First-principles data

[rev-vdW-DF2] Sn2Si3C4Ge in R3m: average volume per atom = 15 A^3/atom
[GFN1-xTB (tight binding)] nickel monosilicide (NiSi) in F-43m: average volume per atom = 18 A^3/atom [expt.: NiSi (Pnma): volume 12.10 Å³/atom (diffraction)]
[PET-OMAD-S (machine-learned potential)] TaNbCN in Amm2, input structure: Amm2 (No. 38): average volume per atom = 11 A^3/atom
[DFT-r2SCAN] MgZnSn4O10 in Amm2, +2% biaxial strain parallel to (001): average volume per atom = 13 A^3/atom
[PBE+D3(BJ)] pyrite-type zinc diselenide: average volume per atom = 20 A^3/atom
[PET-MAD-S 1.6+D3(BJ) (machine-learned potential)] CdHgTe2 in P3m1, +0.5% biaxial strain parallel to (0001): average volume per atom = 35 A^3/atom
[PBE+U] K2CoAlF7 in Imma: average volume per atom = 14 A^3/atom
[DFT-PBE] CuZnO2 in P3m1: average volume per atom = 12 A^3/atom
[MACE-MPA-0 (machine-learned potential)] Ag2TaNbO6 in R3, +3% biaxial strain parallel to (0001): average volume per atom = 13 A^3/atom
[CHGNet 0.3.0+D3(BJ) (machine-learned potential)] GaBNAs in P-6m2, at 0.5 GPa (remark: doubtful: it relaxed to a cell whose proportions differ from the given one's by over 8%): average volume per atom = 16 A^3/atom
[PBE+D3(BJ)] WMoS3Se in P3m1, +1.6% biaxial strain parallel to (0001): average volume per atom = 18 A^3/atom
[DFT-PBEsol] scandium aluminate (ScAlO3) in R3c: average volume per atom = 10 A^3/atom [expt.: ScAlO3 (Pnma): volume 9.30 Å³/atom (diffraction)]
[PET-OMat-S (machine-learned potential)] W2MoCrN4 in Cm, -1.5% biaxial strain in the (100) plane: average volume per atom = 10 A^3/atom
[vdW-DF2] AuIn4 in Ccce, -2% biaxial strain in the (010) plane: average volume per atom = 31 A^3/atom
[PET-MAD-S 1.6+D3(BJ) (machine-learned potential)] Cd3Hg3SeTe5 in Cm, +2% [100] uniaxial strain: average volume per atom = 34 A^3/atom
[PET-OMat-S (machine-learned potential)] GeSi2N4 in P21/m, -1% biaxial strain in the (001) plane: average volume per atom = 11 A^3/atom
[DFT-r2SCAN] Ti3Sn in Pm-3m: average volume per atom = 18 A^3/atom
[DFT-PBEsol] LaCuOSe in P4/nmm, -1% uniaxial strain along [100]: average volume per atom = 17 A^3/atom [expt.: unstrained LaCuOSe (P4/nmm): volume 18.19 Å³/atom (diffraction)]
[PET-OMat-S (machine-learned potential)] CuPt-ordered InGaSb2 in R3m: average volume per atom = 33 A^3/atom
[DFT-PBE] BST50 (BaSrTi2O6) in Amm2, -1.5% [001] uniaxial strain: average volume per atom = 13 A^3/atom
[DFT-PBEsol] V2GeO4F2 in Pnma, -1% biaxial strain parallel to (100): average volume per atom = 11 A^3/atom [expt.: unstrained V2GeO4F2 (Pnma): volume 11.33 Å³/atom (diffraction)]
[DFT-PBE] VMoCo2Si2 in P-4m2: average volume per atom = 14 A^3/atom
[GFN1-xTB (tight binding)] HfTi3O8 in C222, +1.5% biaxial strain in the (100) plane: average volume per atom = 11 A^3/atom
[AM05] Li2SnBr4Cl2 in I4/mmm: average volume per atom = 30 A^3/atom